Simulation summary

crystal, space group, system, method, remark, result, experiment
SnCdK2S4, "I-42m, tetragonal", under biaxial strain of +1.5% in the (110) plane, r2SCAN meta-GGA, without LO-TO splitting, highest zone-center phonon 351 cm⁻¹, -
ScMnAsO, P4/nmm, "+1% biaxial strain in the (001) plane, other dimensions held", CHGNet 0.3.0 (machine-learned potential), -, lowest optical phonon at the zone centre (negative if imaginary) -46.30 cm⁻¹, -
FeAl, Imma, at 6 GPa, r2SCAN meta-GGA, "doubtful: the cells may differ in a second way, such as a distortion that only some of them made, so their differences needn't come from the stated change", lowest optical phonon at the zone centre (negative if imaginary) 103.5 cm⁻¹, -
AgScRb2Cl6, "Fm-3m, cubic", -, r2SCAN meta-GGA, -, computed smallest direct gap 3.561 eV, -
Pb5MgSSe5, "P2/m, monoclinic", under biaxial strain of +4.5% in the (001) plane, PET-OMat-S (machine-learned potential), without LO-TO splitting, highest zone-center phonon 188 cm⁻¹, -
CoGe2I6, C2/m, -, PBEsol+SOC, -, magnetic moment 0.33 μB per atom, -
ordered MnIn0.5Al0.5, "P4/mmm, tetragonal", -, WC, -, density of states within about 0.2 eV of the Fermi level 0.414 states/eV per atom; mean Fermi velocity 4.334 10⁵ m/s; spin polarisation near the Fermi level -20.97 %; largest spin moment on one atom 2.397 μB, -
Zn3HgS3Se, "R3m, rhombohedral", -, BEEF-vdW, -, computed smallest direct gap 0.712 eV, -
Fe2SrS4, "I4/m, tetragonal", in the BaFe2S4 lattice, MS-PBEl, -, largest spin moment on one atom 3.315 μB, -
InNaTe2, "I-42d, tetragonal", -, TASK, -, hole mass (harmonic mean over directions) 0.627 m_e, -
As3AlN3P, "P3m1, trigonal", -, HISS+SOC, -, computed band gap 0.00 eV, -
SnCdCl6, "R-3, rhombohedral", -, DFT-LDA, -, electron effective mass 0.40 electron masses, -
Ca4SnAs7, Cm, -, DFT (PBEsol), -, volume 22.4 Å³ per atom, -
Ag3AsS4 (silver thioarsenate), "I-42m, tetragonal", -, BEEF-vdW, without LO-TO splitting, highest zone-center phonon 337 cm⁻¹, -
As2Se3 (arsenic triselenide), "C2/m, monoclinic", -1.5% axial strain in the [010] direction, rVV10, -, volume 25.0 Å³ per atom, unstrained As2Se3 (C2/m): volume = 23.13 Å³/atom (diffraction)
ZnMgSr, "P4/nmm, tetragonal", -, HSE06 hybrid DFT, -, lowest optical phonon at the zone centre (negative if imaginary) 78.30 cm⁻¹, -